Relaxed structures from a DFT study of AlAs (F-43m) with Si on 3.12% of the Al sites (6.8×10²⁰ cm⁻³); periodic array of neutral dopants, at the undoped r2SCAN lattice

They can include metastable forms, forms that only their symmetry keeps from distorting, and reference structures, such as a clean host or a free molecule. Many lattices were held, and may come from another functional.

A doped cell (31 Al, 32 As and 1 Si atoms), relaxed in r2SCAN on the undoped crystal's lattice:
64
Lattice="11.3574 0 0 0 11.3574 0 0 0 11.3574" pbc="T T T"
Si 0 0 0
Al 5.679 0 0
Al 8.518 2.84 0.022
Al 0 5.679 0
Al 5.679 5.679 0
Al 2.84 8.518 0.022
As 1.393 1.393 1.393
As 7.092 1.421 1.421
As 4.251 4.251 1.418
As 9.937 4.265 1.421
As 1.421 7.092 1.421
As 7.107 7.107 1.418
As 4.265 9.937 1.421
As 9.965 9.965 1.393
Al 8.518 0.022 2.84
Al 5.675 2.842 2.842
Al 11.335 2.84 2.84
Al 2.842 5.675 2.842
Al 8.516 5.682 2.842
Al 0.022 8.518 2.84
Al 5.682 8.516 2.842
Al 2.84 11.335 2.84
As 4.251 1.418 4.251
As 9.937 1.421 4.265
As 1.418 4.251 4.251
As 7.098 4.259 4.259
As 4.259 7.098 4.259
As 9.939 7.107 4.251
As 1.421 9.937 4.265
As 7.107 9.939 4.251
Al 0 0 5.679
Al 5.679 0 5.679
Al 2.842 2.842 5.675
Al 8.516 2.842 5.682
Al 0 5.679 5.679
Al 5.679 5.679 5.679
Al 2.842 8.516 5.682
Al 8.516 8.516 5.675
As 1.421 1.421 7.092
As 7.107 1.418 7.107
As 4.259 4.259 7.098
As 9.939 4.251 7.107
As 1.418 7.107 7.107
As 7.098 7.098 7.098
As 4.251 9.939 7.107
As 9.937 9.937 7.092
Al 2.84 0.022 8.518
Al 0.022 2.84 8.518
Al 5.682 2.842 8.516
Al 2.842 5.682 8.516
Al 8.516 5.675 8.516
Al 5.675 8.516 8.516
Al 11.335 8.518 8.518
Al 8.518 11.335 8.518
As 4.265 1.421 9.937
As 1.421 4.265 9.937
As 7.107 4.251 9.939
As 4.251 7.107 9.939
As 9.937 7.092 9.937
As 7.092 9.937 9.937
As 9.965 1.393 9.965
As 1.393 9.965 9.965
Al 2.84 2.84 11.335
Al 8.518 8.518 11.335
